First-principles data

According to revPBE, zirconium molybdenum oxide (ZrMoO5) in #6 has a hole mass (harmonic mean over directions) of 1.946 m_e. At the PBEsol level, In2GeSiO7 in #8 shows an energy of formation of -1.99 eV/atom. At the PBE level, indium gallium aluminum nitride (InGa3Al2N6) in #156 shows a mean electron mass of 0.18 m_e. At the r2SCAN level, W3MoGeSi7 in #38 (under biaxial strain of +1.5% in the (010) plane) shows a longest distance from Ge to its first shell of neighbours of 2.694 Å and a strain normal to the (010) plane of -0.741 %. According to HSE06@PBE, Sr2HfSnO6 in I4/m (+2% uniaxial strain along [110]) has a calculated smallest direct gap of 6.216 eV. Measurements on Ag (Fm-3m) find a volume of 16.87 Å³/atom (diffraction). At the WC level, Ag in #225 shows a volume of 16.9 Å³/atom. According to GLLB-SC, ordered GaP0.625As0.375 in #6 has a hole mass (harmonic mean over directions) of 0.208 m_e. At the PBE level, intermetallic CoCu3 in #47 (under biaxial strain of +1% in the (001) plane) shows a density of states within about 0.2 eV of the Fermi level of 0.886 states/eV per atom, a mean Fermi velocity of 2.952 10⁵ m/s, a spin polarisation near the Fermi level of -65.72 %, a largest spin moment on one atom of 1.599 μB, an energy relative to the unstrained cell of 2.282 meV/atom and a mean in-plane stress, positive in tension of 2.793 GPa. At the EAM (force field) level, AgCuAl2 in Pmm2 (+3% uniaxial strain along [001]) (remark: doubtful: it relaxed to a cell whose proportions differ from the given one's by over 8%) shows an energy relative to the unstrained cell of 4.746 meV/atom and a uniaxial stress, positive in tension of 3.142 GPa. At the r2SCAN level, FeHf2NbO8 in Cmm2 shows a net moment of 0.42 μB/atom. At the PBE level, Cs2Sn2Br3I3 in #47 (under biaxial strain of +1.5% in the (001) plane) shows a lattice constant a of 5.975 Å, a lattice constant b of 6.239 Å, a lattice constant c of 12.59 Å, a density of 3.975 g/cm³, a mean distance to the nearest neighbour of 3.293 Å and a shortest distance from Cs to its first shell of neighbours of 4.238 Å. According to LDA, a freestanding sheet of ordered W0.5Mo0.5Te2 has a calculated band gap of 1.22 eV. In experiments on NaI (Fm-3m), the formation enthalpy is -287.7 kJ/mol (compiled standard enthalpy). At the r2SCAN+D4 level, NaI in I41/amd shows an energy of formation of -1.52 eV/atom. According to PBEsol, Mg4S2TeSe in #115 has an energy of formation of -1.18 eV/atom. According to PBE0@PBE, a freestanding sheet of ordered SnS0.5Se0.5 has an electron affinity of 2.83 eV. According to r2SCAN, rhodium oxide (RhO2) in #141 (remark: doubtful: it includes the strain energy of another functional's geometry) has an energy relative to the rutile structure of 238.5 meV/atom.